{"formula": "Cu2In2Bi", "sg": "P3m1", "xc": "PET-OMat-S (machine-learned potential)", "C44 [GPa]": 12.05, "VRH Poisson's ratio": 0.415, "isotropic aggregate VP [km/s]": 2.900, "aggregate shear-wave velocity VS [km/s]": 1.105, "Debye temperature ΘD from the average sound velocity [K]": 133.5}
{"formula": "orthorhombic TiVC2", "sg": "Pmmm", "xc": "PBEsol", "ΔEf [eV per atom]": 0.03}
{"formula": "monoclinic Ge2Sc2S2Te3", "sg": "Cm", "xc": "PET-OMat-S (machine-learned potential)", "ΔEf [eV per atom]": -0.79}
{"formula": "CdSeMoO6", "case": "two-dimensional (2D) nanosheet, +1.5% biaxial strain in its plane", "xc": "r2SCAN", "nearest-neighbor distance averaged over all atoms [Å]": 1.807, "distance between the outermost atomic planes [Å]": 7.743, "shortest Cd–neighbor distance in the first coordination shell [Å]": 2.229, "distance from Cd to its farthest first-shell neighbor [Å]": 2.229}
{"formula": "monoclinic iron(III) oxychloride (FeOCl)", "sg": "P2/c", "xc": "HSE06", "calculated bandgap [eV]": 2.76, "lab value": "FeOCl (Pmmn): band gap = 1.9 eV"}
{"formula": "HfZrSe4", "case": "two-dimensional (2D) nanosheet, +3% biaxial strain in its plane", "xc": "PBE", "VBM depth below vacuum [eV]": 5.85}
{"formula": "orthorhombic ZrNbMn", "sg": "Imma", "xc": "PW91", "average DOS within approximately ±0.2 eV of the Fermi level [states/eV per atom]": 0.872, "maximum local spin moment [μB]": 0.000}
{"formula": "rhombohedral FeAu2CdZn4", "sg": "R-3m", "xc": "PBEsol", "average volume per atom [Å³ per atom]": 15.0}
{"formula": "tetragonal niobium(III) nitride (NbN)", "sg": "I4_1md", "xc": "PET-OMat-S (machine-learned potential)", "average volume per atom [Å³ per atom]": 11.1, "lab value": "NbN (Fm-3m): volume = 10.50 Å³/atom (diffraction)"}
{"formula": "tetragonal Y3Si6N11", "sg": "P4bm", "case": "-0.75% biaxial strain in the (110) plane", "xc": "PBEsol", "εzz (z normal to the (110) plane) [%]": 0.261}
{"formula": "tetragonal RhCo3Ni4Al8", "sg": "P4/mmm", "case": "+2.25% shear strain between [110] and [001]", "xc": "PET-OMat-S (machine-learned potential)", "E(ε) − E(0) [meV atom⁻¹]": 2.366, "shearing stress (τ) [GPa]": 2.764}
{"formula": "hexagonal dimanganese phosphide (Mn2P)", "sg": "P-62m", "xc": "PBE", "magnetization M [μB/atom]": 1.16}
{"formula": "monoclinic Sc3Al2InN6", "sg": "C2/m", "xc": "MACE-MPA-0 (machine-learned potential)", "GH [GPa]": 128.1, "VRH-averaged elastic modulus E [GPa]": 317.5}
{"formula": "Mo6FeSe8", "sg": "R-3", "xc": "PBEsol", "magnetization M [μB/atom]": 0.24}
{"formula": "tetragonal LiLaAg2", "sg": "P4/mmm", "case": "+0.8% uniaxial strain along [110]", "xc": "rSCAN", "average DOS within approximately ±0.2 eV of the Fermi level [states/eV per atom]": 0.642, "mean magnitude of the group velocity on the Fermi surface [10⁵ m/s]": 5.303, "E(ε) − E(0) [meV atom⁻¹]": 0.091, "uniaxial normal stress (compression negative) [GPa]": 0.183}
{"formula": "orthorhombic HfZrMo2Si2", "sg": "Pmc2_1", "xc": "r2SCAN", "average volume per atom [Å³ per atom]": 16.6}